DFT results

DFT-PBEsol predicts that PdSe (P42/m) has an electronic density of states near the Fermi level (within about 0.4 eV) of 0.220 states/eV per atom.
RPBE gives Sn2CuAg5 (Pm) (+0.5% [001] uniaxial strain) a theoretical E_g of 0.0 eV.
Stillinger-Weber (force field) predicts that ZnCdS2 (Ima2) has a mean atomic volume of 22 Å^3/atom.
DFT-r2SCAN predicts that Hf3ZrN4 (Imm2) (+1% uniaxial strain along [010]) has a mean atomic volume of 12 Å^3/atom.
PET-MAD-S 1.6+D3(BJ) (machine-learned potential) gives Hf5S6Se4 (P-3m1) (P-3m1-type order, 10% pairs of dissimilar atoms) an energy per atom referenced to the P3m1 atomic arrangement of -0.163 meV/atom.
DFT-PBE gives spinel MnO2 (remark: doubtful) a largest single-site spin moment (m_max) of 2.508 Bohr magnetons. Experiment gives MnO2 (rutile, P42/mnm) an ordered moment of 2.34 μB (for Mn, neutron scattering).
GFN1-xTB (tight binding) gives SiGe3 (C2/m) a mean atomic volume of 24 Å^3/atom.
r2SCAN+D3(BJ)-ATM gives beta-InSe (P6_3/mmc) (-3% isotropic strain within the (0001) plane) a mean atomic volume of 29 Å^3/atom.
DFT (LDA) gives ZrPbO3 (Amm2) (+2% isotropic strain within the (001) plane) a mean atomic volume of 14 Å^3/atom. Measurements on unstrained ZrPbO3 (Amm2) find a volume of 14.36 Å³/atom (diffraction).
DFT-r2SCAN gives InSc5N6 (P2/m) (+1.6% isotropic strain within the (001) plane) a m_e* of 0.33 m₀.
MACE-MPA-0 (machine-learned potential) gives ZnGeSi2N4 (I-4) (-2% [001] uniaxial strain) a ΔE vs. the undeformed cell of 1.275 meV/atom and a stress along the uniaxial loading direction (positive for tension) of -1.743 GPa.
DFT-PBEsol predicts that anatase HfO2 (I4_1/amd) has a bulk modulus K of 191 GPa. As measured, HfO2 (PbCl2 type, Pnma) has a bulk modulus of 340 GPa.
r2SCAN+D3(BJ) gives Al4As3P (P-43m) (remark: without LO-TO splitting) a highest Γ-point phonon frequency of 408 cm⁻¹.
mBJ predicts that Zr2BiLiO6 (P4/mmm) has a theoretical min. direct gap of 3.654 eV.
PW91 gives AlGa2InAs4 (P-4m2) (uniaxial [100] strain of -3.6%, laterally clamped) (remark: doubtful: the gap is so narrow that the bands may be inverted) a m_e* of 0.03 m₀.
rev-vdW-DF2 predicts that CdSn5S6 (Cmm2) has a formation energy from the elements of -0.4 eV/atom.